Calculated properties

HP1-SiS$_2$ (P2$_1$/c), +0.8% strain applied along the [010] axis | HSE06+D3 | theoretical VBM–CBM gap: 4.33 eV
CdCu$_2$Cl$_4$ (P$\bar{4}$2m) | LDA | theoretical VBM–CBM gap: 0.81 eV
Al$_2$Ga$_2$In$_3$As$_7$ (R3m) | PET-OMat-S+D3(BJ) (machine-learned potential) | formation energy: -0.24 eV atom⁻¹
V$_2$CP MAX phase | PBEsol | phonon-limited basal-plane resistivity at 300 K: 21.14 uOhm cm | phonon-limited resistivity along the c axis at 300 K: 15.53 uOhm cm | electron-phonon coupling parameter: 0.341 | electronic MFP λ$_e$ (T = 300 K): 6.801 nm
BeO (P63/m), at 6 GPa | PBEsol | frequency of the lowest Γ-point optical mode (negative values denote imaginary frequencies): 232.6 cm^-1 | orientation-averaged phonon thermal conductivity at 300 K: 102.2 W/m-K | κ$_L$ perpendicular to c at 300 K: 66.43 W/m-K | c-axis phonon thermal conductivity κ$_{ph}$ at T = 300 K: 173.6 W/m-K | κ$_l$,avg (300 K, no isotope scattering): 102.5 W/m-K; vs lab value: BeO (P63mc) at ambient pressure: thermal conductivity 272 W/(m K) (ceramic, 300 K, 2% porosity), thermal conductivity 209 W/(m K) (311 K); BeO (bromellite, P63mc) at ambient pressure: thermal conductivity 370 W/(m K) (in the basal plane)
NaCuHgSnSe4 (I-4), +2.4% biaxial strain in the (110) plane, other dimensions held | SevenNet-0 (machine-learned potential) (remark: without LO-TO splitting) | ω$_{max}$(Γ): 186 cm^-1
AlScBi$_2$O$_6$ (R3), (0001) plane strained biaxially by +1.5% | N12-SX | theoretical direct band gap: 4.374 eV
PdSr$_2$Ge (Amm2), constrained to the Ba$_2$PdGe lattice | PBEsol | resistivity ρ at 300 K: 81.4 uOhm cm
Ti4InC2P (P-6m2) | PBEsol | frequency of the lowest Γ-point optical mode (negative values denote imaginary frequencies): 81.70 cm^-1 | phonon-limited basal-plane resistivity at 300 K: 16.02 uOhm cm | phonon-limited resistivity along the c axis at 300 K: 44.59 uOhm cm | electron-phonon coupling parameter: 0.291 | electronic MFP λ$_e$ (T = 300 K): 7.651 nm
CaSrBaS$_3$ (C2/m) | HISS | hole effective mass m$_h$* harmonically averaged over directions: 0.559 mₑ | polycrystalline shear modulus in the Voigt-Reuss-Hill approximation: 32.78 GPa | Hill Young's modulus E$_H$: 81.44 GPa | maximum zone-centre phonon frequency ω$_{max}$ of the modelled cell: 293.5 cm^-1 | excess enthalpy over a mechanical mixture of P$\bar{3}$m1 Ba$_2$CaS$_3$ and P$\bar{3}$m1 Sr$_2$CaS$_3$: 14.63 meV per atom | Hill-averaged Poisson ratio: 0.242
Mg$_3$ZnSr$_3$Si$_2$ (P$\bar{6}$2m) | revTPSS | atomic volume: 25.7 Å3/atom
Ru3Zn (P-6m2), +2% biaxial strain in the (10-10) plane | PBEsol | density of states N(E) averaged over approximately E$_F$ ± 0.2 eV: 0.601 states/eV per atom | mean magnitude of the group velocity on the Fermi surface: 4.856 10⁵ m/s | E(ε) − E(0): 16.95 meV per atom | avg. in-plane stress (+ = tension): 9.709 GPa
AgSnGaF6 (P312), -3% biaxial strain in the (11-20) plane | LDA | theoretical VBM–CBM gap: 2.23 eV
GaGe2Bi (I-42d), on the lattice of GaGe2Sb | N12 | density of states N(E) averaged over approximately E$_F$ ± 0.2 eV: 0.086 states/eV per atom
RhCu2Al2 (Cm) | r2SCAN | atomic volume: 13.0 Å3/atom
Pd$_3$VTi$_2$Ge$_3$ (Amm2) | PBEsol (remark: not the ground state; doubtful) | Debye temperature Θ$_D$ from the average sound velocity: 402.1 K
ZnSrBa$_2$S$_4$ (Cmmm) | mTASK (remark: doubtful) | hole effective mass m$_h$* harmonically averaged over directions: 0.652 mₑ
NiZrO3 (R-3) | optB88-vdW | theoretical VBM–CBM gap: 1.17 eV
AuV$_4$C$_2$P (P$\bar{6}$m2) | r2SCAN+SOC | formation energy: -0.65 eV atom⁻¹
ZnRh$_2$TiLa (I$\bar{4}$m2) | SevenNet-l3i5 (machine-learned potential) | frequency of the lowest Γ-point optical mode (negative values denote imaginary frequencies): 61.28 cm^-1
ordered Zn$_{0.25}$Hg$_{0.75}$Se (I$\bar{4}$2m) | PBEsol (remark: without LO-TO splitting) | ω$_{max}$(Γ): 204 cm^-1
CuCaTeF (P4/nmm) | HSE06 | theoretical direct band gap: 2.665 eV
Li$_4$HCl$_2$Br (P2/m) | r2SCAN | CBM effective mass: 0.46 mₑ
TiSnTe$_4$ (P2/m) | r2SCAN+D3(BJ) | unit-cell parameter a: 6.466 Å | unit-cell parameter b: 3.888 Å | lattice parameter c: 7.218 Å | volumetric mass density: 6.197 g/cm3 | mean nearest-neighbor separation: 2.805 Å | Sn–neighbour distance averaged over the 6 closest atoms: 2.951 Å
AuPbSnI$_7$ (P1) | PET-OMAD-S (machine-learned potential) | formation energy: -0.52 eV atom⁻¹
Cu3Au-type CdPt$_3$, constrained to the Pt$_3$Ag lattice | PBEsol | density of states N(E) averaged over approximately E$_F$ ± 0.2 eV: 0.940 states/eV per atom
Al$_2$Cu$_4$HfSr (P$\bar{6}$m2) | SOGGA11 | density of states N(E) averaged over approximately E$_F$ ± 0.2 eV: 0.571 states/eV per atom
ordered Sn$_{0.2}$Ge$_{0.8}$ (R3m), ε = +1.6% along [0001], all other strain components zero | PET-OMat-S (machine-learned potential) (remark: without LO-TO splitting) | ω$_{max}$(Γ): 257 cm^-1
beta-ZrSi (Cmcm), +2% biaxial strain in the (010) plane | MACE-MPA-0 (machine-learned potential) | atomic volume: 18.2 Å3/atom; vs lab value: unstrained ZrSi (Cmcm): volume 17.49 Å³/atom (diffraction)
ordered Si$_{0.3}$Ge$_{0.7}$ (R3m), (0001) plane strained biaxially by -1% | r2SCAN+SOC | atomic volume: 21.6 Å3/atom
Al$_2$Ga$_3$P$_2$Sb$_3$ (R3m), (0001) plane strained biaxially by +0.5% | PET-OMAD-S (machine-learned potential) | atomic volume: 25.2 Å3/atom
Hf$_2$N$_2$Se (Immm) | MACE-MPA-0 (machine-learned potential) | atomic volume: 17.6 Å3/atom